First-principles data

Ca(ClO4)2 [Fddd], compare: mixture
functional: PBEsol
V_0 (PBEsol): 12.06 A^3/atom
formation energy calculated with the PBEsol functional: -0.661 eV/atom
experimental value: Ca(ClO4)2 (Pbca): formation enthalpy = -176.09 kcal/mol (298 K); Ca(ClO4)2 (Pbca): volume = 13.46 Å³/atom (295 K, diffraction)

orthorhombic Ti₂GaNaO₆ [Amm2, orthorhombic], compare: mixture
functional: PBEsol
V_0 (PBEsol): 12.12 A^3/atom
formation energy calculated with the PBEsol functional: -2.614 eV/atom

LuCuSe2 [P21/c], compare: mixture
functional: PBEsol
V_0 (PBEsol): 19.56 A^3/atom
formation energy calculated with the PBEsol functional: -1.150 eV/atom